{"compound": "NaCl", "system": "uniaxial strain ε = -3% along [111]", "method": "PET-OMat-S (machine-learned potential)", "mean atomic volume [Å3/atom]": 23, "observed": "unstrained NaCl (Fm-3m): volume = 21.99 Å³/atom (293 K, diffraction)"}
{"compound": "MgCdGa₄O₈", "space_group": "F-43m, #216", "method": "LDA", "mean atomic volume [Å3/atom]": 11}
{"compound": "Y₄Sc₃InN₈", "space_group": "P2/m, #10", "method": "PET-MAD-S 1.6 (machine-learned potential)", "mean atomic volume [Å3/atom]": 13}
{"compound": "LiSbS₂", "space_group": "P3m1, #156", "method": "MACE-MPA-0 (machine-learned potential)", "mean atomic volume [Å3/atom]": 27}
{"compound": "rutile-type WO₂", "system": "ε_biax = +1.6% in the (001) plane", "method": "GGA-PBE", "mean atomic volume [Å3/atom]": 12, "observed": "unstrained WO2 (P21/c): volume = 11.09 Å³/atom (diffraction)"}
{"compound": "Chevrel-phase Mo₆InSe₈", "space_group": "R-3, #148", "system": "ε_biax = +1% in the (0001) plane", "method": "GGA-PBEsol", "mean atomic volume [Å3/atom]": 21}
{"compound": "Nb₂Mo₂SSe₇", "space_group": "P3m1, #156", "system": "uniaxial strain ε = +0.8% along [1-100]", "method": "GFN1-xTB (tight binding)", "mean atomic volume [Å3/atom]": 19}
{"compound": "RuV₂NbO₈", "space_group": "Cm, #8", "system": "uniaxial strain ε = +1.5% along [001]", "method": "GGA-PBEsol", "mean atomic volume [Å3/atom]": 12}
{"compound": "Mo₂SeTe₃", "space_group": "Pm, #6", "system": "ε_biax = -1% in the (001) plane", "method": "rev-vdW-DF2", "mean atomic volume [Å3/atom]": 24}
{"compound": "YAlO₃", "space_group": "R32, #155", "method": "GGA-PBE", "mean atomic volume [Å3/atom]": 12, "observed": "YAlO3 (P63/mmc): volume = 12.34 Å³/atom (diffraction)"}
{"compound": "NiAs-type TiTe", "space_group": "P6₃/mmc, #194", "method": "LDA", "mean atomic volume [Å3/atom]": 20, "observed": "volume = 20.34 Å³/atom (diffraction)"}
{"compound": "mixed-valence perovskite CsAuCl₃", "method": "GGA-PBE", "mean atomic volume [Å3/atom]": 33, "observed": "volume = 30.49 Å³/atom (diffraction)"}
{"compound": "B₂PN", "space_group": "P-4m2, #115", "system": "ε_biax = -1.6% in the (001) plane", "method": "GFN1-xTB (tight binding)", "mean atomic volume [Å3/atom]": 9}
{"compound": "rock-salt NbC", "space_group": "Fm-3m, #225", "method": "WC", "mean atomic volume [Å3/atom]": 11, "observed": "volume = 11.16 Å³/atom (diffraction)"}
{"compound": "Fe₃Co₃Mg₂C₂", "space_group": "P4mm, #99", "system": "uniaxial strain ε = +0.5% along [110]", "method": "SevenNet-0 (machine-learned potential)", "mean atomic volume [Å3/atom]": 11}
{"compound": "SiGe", "space_group": "Cm, #8", "method": "SevenNet-0 (machine-learned potential)", "mean atomic volume [Å3/atom]": 22}
{"compound": "Ni₃Al", "space_group": "Fm-3m, #225", "method": "WC", "mean atomic volume [Å3/atom]": 11}
{"compound": "TiSiO4", "space_group": "Pmmm", "system": "at 5 GPa", "method": "MACE-MPA-0 (machine-learned potential)", "mean atomic volume [Å3/atom]": 9}
{"compound": "PdAu", "space_group": "R-3m, #166", "system": "ε_biax = +2.4% in the (0001) plane", "method": "GGA-PBE", "mean atomic volume [Å3/atom]": 17}
{"compound": "Eu₂Mn₂CoSi₅", "space_group": "Ibam, #72", "method": "PBE+U", "mean atomic volume [Å3/atom]": 17}
{"compound": "VSi", "space_group": "Amm2, #38", "system": "uniaxial strain ε = -1% along [001]", "method": "GGA-PBEsol", "mean atomic volume [Å3/atom]": 13}
{"compound": "MnFePtNi", "space_group": "Pmmm, #47", "system": "ε_biax = +1% in the (100) plane", "method": "MACE-MPA-0 (machine-learned potential)", "remark": "not the ground state", "mean atomic volume [Å3/atom]": 13}
{"compound": "delafossite AgAlO₂", "space_group": "R-3m, #166", "method": "PBE+U", "mean atomic volume [Å3/atom]": 11, "observed": "AgAlO2 (P63/mmc): volume = 11.09 Å³/atom (diffraction)"}
{"compound": "epsilon-Ti₂N", "method": "SCAN", "mean atomic volume [Å3/atom]": 12, "observed": "volume = 12.37 Å³/atom (diffraction)"}